rhombohedral BaMgS2 in R-3m, No. 166 was studied in GW (G₀W₀@PBE), where its calculated lowest direct bandgap equals 3.865 eV.
orthorhombic Al3B5N8 in Pmm2, No. 25 was studied in HSE06@PBE, where its calculated lowest direct bandgap equals 4.825 eV.
Within mBJ, rhombohedral BiLiO3 in R-3c, No. 167 (under biaxial strain of +2% in the (0001) plane, other dimensions fixed) is found to have a calculated lowest direct bandgap of 0.985 eV. In the lab, unstrained BiLiO3 (Pccn) shows an optical gap of 1.7 eV (diffuse reflectance).
monoclinic Pb6SSe5 in C2/m, No. 12 (at 4 GPa) was studied in AM05, where its calculated lowest direct bandgap equals 0.186 eV.
Within HSE06@PBE, CsLaMoO5 in P4/nmm is found to have a calculated lowest direct bandgap of 4.995 eV.
monoclinic ordered WS0.75Se1.25 in Cm, No. 8 (Cm-type order, 40% pairs of dissimilar atoms) was studied in PBE+D3(BJ), where its calculated lowest direct bandgap equals 1.254 eV.
tetragonal O4ScTa in P-4m2, No. 115 was studied in PW91, where its calculated lowest direct bandgap equals 3.023 eV.
rhombohedral C7Si6Sn in R3m, No. 160 (ε_biax = +1% in the (11-20) plane) was studied in DFT (PBE), where its calculated lowest direct bandgap equals 2.271 eV.
A freestanding sheet of AlGaO3 was studied in hybrid DFT (HSE06), where its calculated lowest direct bandgap equals 3.805 eV.
Within DFT (PBE), a freestanding sheet of Sb2SnTe4 (in-plane uniaxial ε = +6%, ⊥ shortest lattice translation) (remark: doubtful: the gap is so narrow that the bands may be crossed or inverted) is found to have a calculated lowest direct bandgap of 0.544 eV.
Within HSE06@PBE, trigonal Al3BN4 in P3m1, No. 156 (at 4 GPa) is found to have a calculated lowest direct bandgap of 6.209 eV.
Within hybrid DFT (HSE06), orthorhombic ordered In0.5Al0.5Sb0.5As0.5 in Pmm2, No. 25 is found to have a calculated lowest direct bandgap of 0.730 eV.
Within PBE0, Mg3Ti2O7 in Cmc21 is found to have a calculated lowest direct bandgap of 5.263 eV.
Within r2SCAN+rVV10, monoclinic MnPS3 in C2/m, No. 12 ([010] axis strained uniaxially by +2.25%) is found to have a calculated lowest direct bandgap of 2.022 eV. In experiments on unstrained MnPS3 (C2/m), the band gap is 3.0 eV.
orthorhombic CO8Si3 in Fmm2, No. 42 was studied in DFT (r2SCAN), where its calculated lowest direct bandgap equals 6.040 eV.
cubic SZn ([001] axis strained uniaxially by -1.6%) was studied in PBE0@PBE, where its calculated lowest direct bandgap equals 3.872 eV. In experiments on unstrained SZn (β, F-43m), the band gap is 3.6 eV (0 K).
trigonal ordered Sn0.125Si0.875C in P3m1, No. 156 was studied in DFT (PBE), where its calculated lowest direct bandgap equals 2.392 eV.
Within HSE06@PBE, GaAlN2 in P3m1 (-0.5% biaxial strain in the (0001) plane) is found to have a calculated lowest direct bandgap of 4.008 eV.
Within PBE0@PBE, rhombohedral ordered ZnSe0.5Te0.5 in R3m, No. 160 ([0001] axis strained uniaxially by +1%) is found to have a calculated lowest direct bandgap of 2.063 eV. Experimentally, unstrained ZnSe0.5Te0.5 (alloy, F-43m) has a band gap of 2.3 eV.
rhombohedral AgLiNbO6Ta in R3, No. 146 (with the lattice vectors of NaLiTaNbO6) was studied in DFT (r2SCAN), where its calculated lowest direct bandgap equals 2.794 eV.
orthorhombic ordered Al0.5Ga0.5P0.5As0.5 in Pmc21, No. 26 (shear strain of +3.6% between the [001] and [010] directions) was studied in HSE06@PBE, where its calculated lowest direct bandgap equals 1.983 eV.
orthorhombic Ba2F12TaY in C222, No. 21 ([010] axis strained uniaxially by -1%) was studied in HSE06@PBE, where its calculated lowest direct bandgap equals 7.374 eV.
monoclinic Cd6HgPbSe8 in Pm, No. 6 (ε_biax = +0.5% in the (001) plane) was studied in HSE06@PBE, where its calculated lowest direct bandgap equals 1.526 eV.
gamma-Ge3N4 in Fd-3m was studied in TPSS, where its calculated lowest direct bandgap equals 2.395 eV.
GaIn3N4 in P-43m was studied in PBE0, where its calculated lowest direct bandgap equals 1.687 eV.
cubic GaO6Sr2V in Fm-3m, No. 225 was studied in hybrid DFT (HSE06), where its calculated lowest direct bandgap equals 2.915 eV.
Within GW (G₀W₀@PBE), Ga3P2As in P3m1 (-0.8% biaxial strain in the (0001) plane) is found to have a calculated lowest direct bandgap of 1.876 eV.
Within DFT (PBE), In2AlN3 in Cmc21 (-3% uniaxial strain along [010]) is found to have a calculated lowest direct bandgap of 0.919 eV.
A sheet of WMoS4 (+1.5% uniaxial strain in its plane, at right angles to a shortest lattice vector) was studied in DFT (LDA), where its calculated lowest direct bandgap equals 1.649 eV.
orthorhombic O5Ta2 in Cmmm, No. 65 ([010] axis strained uniaxially by -1%) was studied in DFT (LDA), where its calculated lowest direct bandgap equals 2.649 eV. In the lab, unstrained O5Ta2 (Amm2) shows a band gap of 4.0 eV (powder, diffuse reflectance).
Within GW (G₀W₀@PBEsol), tetragonal ordered Hf0.25Zr0.25Ti0.5O2 in I-4, No. 82 is found to have a calculated lowest direct bandgap of 5.223 eV.
Within DFT (PBEsol), cubic AlH4Li in P-43m, No. 215 (under biaxial strain of +1.5% in the (110) plane, other dimensions fixed) is found to have a calculated lowest direct bandgap of 5.062 eV.